First-principles data

HSE06 run on SrAuZn2Sn(100) slab in I4mm, 8.9 Å thick film finished: theoretical band gap = 0.00 eV
HISS run on CuBiO2(010) slab in C2/m, 9.0 Å thick film finished: ionization potential = 5.36 eV
HSE06 run on Mg2Hg2ZnCd3S8 in Pm finished: density = 4.761 g/cm³, mean distance to the nearest neighbour = 2.468 Å, lattice constant a = 7.101 Å, lattice constant b = 4.088 Å, lattice constant c = 13.53 Å, β of the conventional cell = 100.1 °
HSE06 run on beta-AgGaO2(010) slab, 7.1 Å thick film finished: mean distance to the nearest neighbour = 1.908 Å, distance between the film's outermost nuclei = 6.140 Å, shortest distance between two atoms = 1.752 Å
r2SCAN run on TiNb2CN2(110) slab in I4/mmm, 6.5 Å thick film finished: work function = 2.95 eV
r2SCAN run on HfZrN2(100) slab in Pmmn, 14.1 Å thick film finished: mean distance to the nearest neighbour = 2.205 Å, distance between the film's outermost nuclei = 12.65 Å, shortest distance between two atoms = 2.069 Å
r2SCAN run on Ti2Co3Ge(10-10) slab in P6_3/mmc, 12.5 Å thick film finished: mean distance to the nearest neighbour = 2.417 Å, distance between the film's outermost nuclei = 11.33 Å, shortest distance between two atoms = 2.215 Å
HSE06 run on Hg in P6_3/mmc, cadmium on a lattice site (site 1 of 2), Cd doping level: 6.25% finished: theoretical gap between filled and empty levels = 0.000 eV
HSE06 run on InGa4AlSb6 in Pm finished: theoretical widest gap near the Fermi level = 0.733 eV, theoretical gap between filled and empty levels = 0.733 eV
PBEsol run on Ba2AgO4 in I4/mmm, (001) surface, 6.4 Å film finished: surface energy = 0.49 J/m²
r2SCAN run on CuMnTe2 in P-4m2, cadmium replacing manganese, Cd doping level: 25% finished: density of states within about 0.4 eV of the Fermi level = 0.541 states/eV per atom, spin polarisation near the Fermi level = 37.42 %, largest spin moment on one atom = 4.345 μB
PBEsol run on MnRu3In4Sn4 in P4 finished: net magnetic moment = 0.21 μB per atom
DD-r²SCANH run on monoclinic wolframite ScNbO4 finished: theoretical widest gap near the Fermi level = 5.873 eV, theoretical gap between filled and empty levels = 5.873 eV [experimental value: band gap = 4.8 eV (monoclinic wolframite-type, powder, UV-vis diffuse reflectance)]
PBEsol run on TbNi2Ge2(100) slab in I4/mmm, 8.0 Å thick film finished: mean distance to the nearest neighbour = 2.425 Å, distance between the film's outermost nuclei = 6.556 Å, shortest distance between two atoms = 2.295 Å
PBEsol run on Cu2In2TeS3 in C2 finished: energy of mixing from CuInS2 and CuInTe2 in the I-42d structure = 24.84 meV/atom
optB86b-vdW run on AgZn2Ga(11-20) slab in R3m, 8.7 Å thick film (remark: doubtful) finished: density of states within about 0.2 eV of the Fermi level = 0.320 states/eV per atom